First-principles data

| crystal | symmetry | system | theory | remark | magnetization M [Bohr magnetons per atom] | experimental value |
|---|---|---|---|---|---|---|
| cubic perovskite BaFeO3 | - | P = 6 GPa | DFT-PBEsol | - | 0.7 | BaFeO3 (cubic perovskite, Pm-3m) at ambient pressure: saturation moment per atom = 0.7 μB (powder, in a saturating field, magnetisation) |
| L12 TiCo3 | Pm-3m | - | DFT (LDA) | doubtful | 0.7 | - |
| Zn2VO4 | Fd-3m | - | DFT (r2SCAN) | - | 0.1 | - |
| VFePtPd | I-4m2 | - | LDA (VWN) | doubtful | 0.4 | - |
| VPtSSe3 | Pm, no. 6 | - | HSE12s | - | 0.2 | - |